DFT results

crystal, space group, system, functional, result, experiment
NiGe2, Fm-3m, -, r²SCAN, density 7.39 g/cm³; cohesive energy 4.25 eV/atom; states at Fermi level 0.34 per eV per atom, -
FeNiPt2, P4/mmm, -, r2SCAN+rVV10, largest atomic moment 3.47 μB; magnetisation 1.12 T; size of the spin polarisation at Fermi level 51 %; lead of parallel spins over the best other order 33 meV per magnetic atom, -
Na3Fe2O4, C2221, transition: Curie, "r2SCAN linear response, Monte Carlo", Curie temperature by linear response 441 K, -
LiNiO2, C2/m, -, r2SCAN+U+rVV10, formation energy -1.50 eV/atom, "LiNiO2 (R-3m): formation enthalpy = -593.2 kJ/mol, or -1.537 eV/atom (powder, 298 K, high-temperature oxide melt drop solution calorimetry)"
Ag2MgF4, Pbam, -, PBE, magnetic moment 0.00 μB/atom, -
tungstenite (WS2), P63/mmc, "gap: HSE06, wavelength: 589, thickness: 500", r2SCAN+D4, calculated Kane energy of the transition across the least direct gap 4.00 eV, -
Gd2Ir9B, P6/mmm, -, "a learned potential, which relaxed it where DFT didn't", "volume, as a learned potential alone relaxes it 16.16 Å³ per atom; formation energy, as a learned potential alone relaxes it -0.352 eV per atom; energy above rivals, as a learned potential alone relaxes it 120 meV per atom", -
NaNi2AlO6, C2/m, -, PBEsol, "share of the other modes' expansion at 300 K that stiffening modes cancel, by PBEsol 0.0 %", -
ordered P2Se2.5S0.5, Cm, -, vdW-DF3-opt2, density 3.70 g/cm³; energy above competing phases 40 meV/atom, -
Rb3Bi2Br9, P1, -, r2SCAN with spin-orbit coupling, spin splitting at the valence edge in r2SCAN 19 meV; Rashba coefficient of the valence edge in r2SCAN 0.10 eV Å; share of the valence edge's spins on one axis in r2SCAN 50 %; overall share of the valence edge's spins on one axis in r2SCAN 50 %; spin splitting at the conduction edge in r2SCAN 125 meV, -
LaRhSi, P213, -, r2SCAN+rVV10, formation energy -1.04 eV/atom, -
V2CoH6, Immm, -, r²SCAN, largest atomic moment 1.31 μB; magnetisation 0.00 T; size of the spin polarisation at Fermi level 0.0 %, -
ReCoNi4, P-6, -, r²SCAN, shear modulus 100 GPa; Young's modulus 265 GPa, -
CoPtO3, Fdd2, -, r2SCAN+U, calculated band gap 1.82 eV, -
Ta3VCo3, P6/mmm, -, r²SCAN, magnetic moment 0.00 μB/atom, -
MnRh2Se4, Fd-3m, -, r2SCAN+rVV10, largest atomic moment 4.09 μB; magnetisation 0.00 T; lead of parallel spins over the best other order -83 meV per magnetic atom, -